Computed values

HISS+SOC gives Ir2Mo in Cmcm an average DOS within approximately ±0.2 eV of the Fermi level of 0.478 states/eV per atom. r²SCAN predicts that NbAu5 in Cmmm has an average DOS within approximately ±0.2 eV of the Fermi level of 0.802 states/eV per atom. GGA-PBEsol gives CaPt2Y in P4/mmm (under uniaxial strain of +1.5% in the [001] direction) an average DOS within approximately ±0.2 eV of the Fermi level of 0.437 states/eV per atom, a strain energy Es of 1.348 meV atom⁻¹ and an axial stress under uniaxial loading (tensile positive) of 1.350 GPa. r²SCAN gives Cu2NiSiSe2Te2 in C2 an average DOS within approximately ±0.2 eV of the Fermi level of 0.720 states/eV per atom. PBEsol+D3 predicts that MgSi5 in P-6m2 has an average DOS within approximately ±0.2 eV of the Fermi level of 0.392 states/eV per atom. SCAN+rVV10 gives AgAu in R-3m an average DOS within approximately ±0.2 eV of the Fermi level of 0.262 states/eV per atom and a mean Fermi speed of 13.91 10⁵ m/s. HSE12 predicts that AgTaZn in P4/nmm (constrained to the TaAuAg lattice) has an average DOS within approximately ±0.2 eV of the Fermi level of 0.417 states/eV per atom. GGA-PBEsol gives RhPdO2 in R-3m (-3% uniaxial strain along [11-20]) an average DOS within approximately ±0.2 eV of the Fermi level of 0.168 states/eV per atom, a mean Fermi speed of 5.215 10⁵ m/s, a strain energy Es of 4.559 meV atom⁻¹ and an axial stress under uniaxial loading (tensile positive) of -4.303 GPa. LDA predicts that B19 TiPt in Pmma has an average DOS within approximately ±0.2 eV of the Fermi level of 1.036 states/eV per atom and a mean Fermi speed of 3.255 10⁵ m/s. r2SCAN+SOC gives Ba2SiZn in R3m (constrained to the Ba2AuSi lattice) an average DOS within approximately ±0.2 eV of the Fermi level of 0.690 states/eV per atom and a mean Fermi speed of 2.404 10⁵ m/s. GGA-PBEsol gives ZrGe (zirconium monogermanide) in Cm (pressure: 3 GPa) an average DOS within approximately ±0.2 eV of the Fermi level of 0.527 states/eV per atom. LDA predicts that L12 Fe3Ge has an average DOS within approximately ±0.2 eV of the Fermi level of 1.192 states/eV per atom, a mean Fermi speed of 1.817 10⁵ m/s, an electron spin polarization in an energy window around EF of -42.96 % and a largest local spin magnetic moment μ_spin of 1.912 μ_B. As measured, Fe3Ge (Pm-3m) has an ordered moment of 2.2 μB (for Fe, by magnetisation measurements). optB86b-vdW gives GeRu2Zn in P4/mmm an average DOS within approximately ±0.2 eV of the Fermi level of 1.052 states/eV per atom and a mean Fermi speed of 3.563 10⁵ m/s. GGA-PBEsol gives Ni2RhTi3 in P4/mmm an average DOS within approximately ±0.2 eV of the Fermi level of 1.267 states/eV per atom. HSE gives CHfTi in Pmn2_1 an average DOS within approximately ±0.2 eV of the Fermi level of 0.423 states/eV per atom. r²SCAN gives NNi2Si2Sr in I4/mmm (under uniaxial strain of +2% in the [100] direction) an average DOS within approximately ±0.2 eV of the Fermi level of 0.327 states/eV per atom, a strain energy Es of 2.262 meV atom⁻¹ and an axial stress under uniaxial loading (tensile positive) of 2.583 GPa. vdW-DF3-opt2 gives TaGe2 (tantalum digermanide) in P4/nmm an average DOS within approximately ±0.2 eV of the Fermi level of 0.372 states/eV per atom and an energy difference ΔE with respect to the P6222 phase of 77.18 meV atom⁻¹. LDA predicts that Ga2NSb in Pmc2_1 (under uniaxial strain of -2.4% in the [100] direction) has an average DOS within approximately ±0.2 eV of the Fermi level of 0.232 states/eV per atom. r²SCAN gives AgRh2Ru in P3m1 an average DOS within approximately ±0.2 eV of the Fermi level of 1.318 states/eV per atom and a mean Fermi speed of 3.062 10⁵ m/s. GGA-PBEsol gives MgSc4Zn3 in R-3m an average DOS within approximately ±0.2 eV of the Fermi level of 0.974 states/eV per atom, a GH of 41.41 GPa, a Young's modulus E in the Hill approximation of 104.6 GPa, a C11 of 144.9 GPa, a C12 of 46.75 GPa and a C13 of 28.38 GPa. vdW-DF-cx gives YZr2Al in P4/mmm an average DOS within approximately ±0.2 eV of the Fermi level of 0.844 states/eV per atom. optB88-vdW gives Sn2Si3C3 in Pm an average DOS within approximately ±0.2 eV of the Fermi level of 0.186 states/eV per atom. LDA gives Ta3TiW4 in Cmmm an average DOS within approximately ±0.2 eV of the Fermi level of 1.020 states/eV per atom. TASK predicts that PbSi3 in P3m1 (on the lattice of SnSi3) has an average DOS within approximately ±0.2 eV of the Fermi level of 0.092 states/eV per atom.